crystal; symmetry; system; theory; result; lab value
CsErSiS4; P212121; at 300 K; r2SCAN+rVV10; "phononic part of the thermal conductivity for heat flow along the crystallographic a axis 1.0 W m⁻¹ K⁻¹; lattice contribution to the b-axis thermal conductivity 1.5 W m⁻¹ K⁻¹; κ_lat (c axis) 0.51 W m⁻¹ K⁻¹"; -
Rb2UO4; I4/mmm; at 600 K; r2SCAN; "phononic part of the thermal conductivity for heat flow along the crystallographic a axis 2.2 W m⁻¹ K⁻¹; lattice contribution to the b-axis thermal conductivity 2.2 W m⁻¹ K⁻¹; κ_lat (c axis) 1.0 W m⁻¹ K⁻¹"; -
NaSr3SbO6; R-3c; at 600 K; r2SCAN; "lattice thermal conductivity 2.6 W m⁻¹ K⁻¹; phonon thermal conductivity of the isotopically pure crystal 2.6 W m⁻¹ K⁻¹; polycrystalline lattice thermal conductivity (100 nm grain size) 2.1 W m⁻¹ K⁻¹; phonon thermal diffusivity D_ph 0.95 mm²/s; isochoric volumetric heat capacity 2.70 MJ/(m³ K); heat-capacity-weighted phonon–phonon linewidth in per cent of frequency 4.3"; -
lithium hexafluoroaurate; R-3; at 300 K; r2SCAN; "lattice thermal conductivity 1.7 W m⁻¹ K⁻¹; phonon thermal conductivity of the isotopically pure crystal 1.7 W m⁻¹ K⁻¹; polycrystalline lattice thermal conductivity (100 nm grain size) 1.5 W m⁻¹ K⁻¹; phonon thermal diffusivity D_ph 0.63 mm²/s; isochoric volumetric heat capacity 2.77 MJ/(m³ K); heat-capacity-weighted phonon–phonon linewidth in per cent of frequency 6.1"; -
barium titanium oxide; C2/c; at 300 K; r2SCAN; "phononic part of the thermal conductivity for heat flow along the crystallographic a axis 1.2 W m⁻¹ K⁻¹; lattice contribution to the b-axis thermal conductivity 1.2 W m⁻¹ K⁻¹; κ_lat (c axis) 2.5 W m⁻¹ K⁻¹"; BaTiO3 (P4mm): thermal conductivity 5.5 W/(m K) (in the basal plane, 300 K, steady state), thermal conductivity 2.6 W/(m K) (single crystal, along c, 295 K, frequency-domain thermoreflectance)
GeIrS; P21/c; at 300 K; r2SCAN; "lattice thermal conductivity 22 W m⁻¹ K⁻¹; phonon thermal conductivity of the isotopically pure crystal 22 W m⁻¹ K⁻¹; polycrystalline lattice thermal conductivity (100 nm grain size) 9.7 W m⁻¹ K⁻¹; phonon thermal diffusivity D_ph 9.8 mm²/s; isochoric volumetric heat capacity 2.22 MJ/(m³ K); heat-capacity-weighted phonon–phonon linewidth in per cent of frequency 0.34"; -
hexagonal nickel monoselenide; P63/mmc; at 300 K; r2SCAN; "phononic part of the thermal conductivity for heat flow along the crystallographic a axis 5.5 W m⁻¹ K⁻¹; lattice contribution to the b-axis thermal conductivity 5.5 W m⁻¹ K⁻¹; κ_lat (c axis) 5.4 W m⁻¹ K⁻¹"; -
ordered RhTeI0.5Br0.5; Cm; at 600 K; r2SCAN+rVV10; "lattice thermal conductivity 3.1 W m⁻¹ K⁻¹; phonon thermal conductivity of the isotopically pure crystal 3.1 W m⁻¹ K⁻¹; polycrystalline lattice thermal conductivity (100 nm grain size) 2.5 W m⁻¹ K⁻¹; phonon thermal diffusivity D_ph 2.0 mm²/s; isochoric volumetric heat capacity 1.54 MJ/(m³ K); heat-capacity-weighted phonon–phonon linewidth in per cent of frequency 2.6"; -